Simulation summary

L10 PdZn | WC | electronic DOS in a window of about ±0.2 eV centered on the Fermi energy 0.206 states/eV per atom | mean magnitude of the group velocity on the Fermi surface 11.86 10⁵ m/s
ReMo₂TiS₈ (space group P3m1) | DFT (LDA) | net magnetic moment μ 0.04 μB/atom
Al₂CuNi (space group R3m) | EAM (force field) (remark: doubtful: it relaxed to a cell whose proportions differ from the given one's by over 8%) | lowest zone-center optical phonon frequency (negative if imaginary) 83.60 1/cm
CsPbBrCl2 (space group P4/mmm), -3% biaxial strain in the (100) plane, other dimensions held | MACE-MPA-0 (machine-learned potential) | E(ε) − E(0) 12.95 meV/atom | average of the two in-plane principal stresses (tension taken as positive) -1.868 GPa
ZnMg₂O₃ (space group P3m1), P3m1 ordered phase, 17% dissimilar pairs | DFT (LDA) | volume 11.5 Å³/atom
O3-type RuNaO₂ | DFT-PBE | unit-cell parameter a 3.103 Å | c 15.98 Å | D_calc 5.832 g/cm³ | mean nearest-neighbor separation 2.170 Å | minimum distance from O to its nearest neighbors 2.099 Å | distance from oxygen to the furthest atom in its first coordination sphere 2.099 Å [expt.: a = 3.018, c = 16.493 Å (diffraction)]
Al₄GaP₄As (space group R3m), at p = 4 GPa | GFN1-xTB (tight binding) | volume 20.6 Å³/atom
PbSiO₄ (space group Cmmm) | DFT-PBE | E_f -1.46 eV/atom